First-principles data

Crystal; Space group; System; Method; Computed bandgap [eV]; experiment
TaVO4; Cmmm; +1.6% biaxial strain in the (001) plane, other dimensions held; GGA-PBE; 0.0; -
NbTaLi2O6; Fm-3m; under 5 GPa; HSE06@PBE; 3.9; -
Ga2AlN3; P63mc; -; GGA-PBEsol; 2.5; Ga2AlN3 (alloy, P63mc): band gap 4.09 eV (film, photoluminescence peak)
GaInCu2Te4; I-4; -; PBE+SOC; 0.0; GaInCu2Te4 (alloy, I-42d): band gap 1.27 eV (film, optical absorption)
SnGeSi6; P-42m; at 3 GPa; PBE0; 1.4; -
Cu2InGaO4; P-3m1; -; HSE; 1.9; -
CePtIn; P-62m; +1% biaxial strain in the (0001) plane; RPBE+SOC; 0.0; unstrained CePtIn (P-62m): band gap 0 eV (a metal, no gap)
ordered InSe0.75S0.25; P3m1; -; GW (G₀W₀@PBE); 1.0; -
Al3Rh2Ir; Cmmm; -; GGA-PBE; 0.0; -
HfKCsF6; P3m1; (0001) plane strained biaxially by -1.2%; GLLB-SC; 12.0; -
SbGaSe2Te; P3m1; -; LDA; 0.0; -
AlGa3N2Sb2; Cmm2; -; GGA-PBEsol; 0.0; -